zircon-type VScO4, -1.2% uniaxial strain along [001]
functional: DFT-HSE06
calculated energy band gap: 4.3 eV
measured: unstrained VScO4 (I41/amd): optical gap = 3.49 eV (77 K, lowest band of the luminescence excitation spectrum)

SnAlCo4Zr4 [C2/m]
functional: MACE-MPA-0 (machine-learned potential)
ΔE_f: -0.4 eV atom⁻¹

Pt7Cr3 [C2/m]
functional: DFT-HSE06
calculated energy band gap: 0.0 eV

In5BP3Sb3 [P3m1]
functional: r2SCAN+D3(BJ)
remark: doubtful: it includes the strain energy of another functional's geometry
ΔE_f: 0.0 eV atom⁻¹

Cu2BaO2 [I41/amd]
functional: HSEsol
calculated lowest direct band-gap energy E_dir: 2.575 eV

Sr2TiBiO6 [R-3]
functional: DFT-PBEsol
average volume per atom: 14 Å3/atom

Sc2SeTe2 [R3m]
functional: rev-vdW-DF2
remark: doubtful: the gap is so narrow that the bands may be inverted
orientationally averaged effective hole mass (harmonic average): 0.258 mₑ

ordered BiSbS0.5Te2.5 [R3m]
functional: PET-OMat-S+D3(BJ) (machine-learned potential)
average volume per atom: 31 Å3/atom

CoGaF6 [R-3], at 7.5 GPa
functional: DFT-r2SCAN
calculated energy band gap: 0.0 eV

K2RbFrCl4 [P2/m]
functional: SCAN+rVV10
strong-absorption onset (α = 10 μm⁻¹): 6.252 eV
589 nm reflectivity: 5.650 %
RI at 589 nm: 1.624
589 nm extinction coefficient: 0.000
RI at 193 nm: 1.994
193 nm extinction coefficient: 0.214

PbSn3 [I-42d]
functional: DFT-PBEsol
calculated energy band gap: 0.0 eV

In2NaBr3 [C2/m], C2 order with 50% unlike pairs
functional: DFT-r2SCAN
average volume per atom: 33 Å3/atom

Zn3Cd3S4Se2 [C2/m]
functional: DFT-HSE06
average volume per atom: 20 Å3/atom

Zr5Se3S [Cm]
functional: optPBE-vdW
average volume per atom: 22 Å3/atom

HfMg2GeO6 [R3], R3 order with 54% unlike pairs
functional: DFT-r2SCAN
average volume per atom: 10 Å3/atom

Sn2CdSe2Te [I4/mmm]
functional: OFR2
electronic DOS in a window of about ±0.2 eV centered on the Fermi energy: 0.204 states/eV per atom

C4H10Br2CuN10 [P-1], at 8 GPa
functional: HSEsol
remark: doubtful
electron effective mass m*: 4.99 mₑ

ordered AlP0.2As0.6Sb0.2 [Imm2], Imm2 order with 20% unlike pairs
functional: AK13
calculated energy band gap: 2.3 eV

karelianite (V2O3), at 6 GPa
functional: DFT-r2SCAN
average volume per atom: 10 Å3/atom
measured: V2O3 (R-3c) at ambient pressure: volume = 9.91 Å³/atom (diffraction)

SbAs3Te6 [P21/m]
functional: TM
electron effective mass m*: 0.23 mₑ

ZnCuKO2 [C2/m]
functional: MACE-MPA-0 (machine-learned potential)
remark: without LO-TO splitting
highest optical phonon frequency at Γ: 583 cm^-1

PbCa2I6 [P-31m]
functional: PBEsol+D3(BJ)
bulk elastic modulus: 21 GPa

Hg4BeS5 [R3m]
functional: DFT-PBEsol
ΔE_f: -0.3 eV atom⁻¹

Bi6TeO12 [R-3]
functional: DFT-r2SCAN
second-order elastic constant C13: 52.45 GPa
second-order elastic constant C33: 212.1 GPa
second-order elastic constant C44: 25.19 GPa
VRH Poisson's ratio: 0.348
isotropic aggregate V_P: 3.590 km s⁻¹
isotropic aggregate V_S: 1.733 km s⁻¹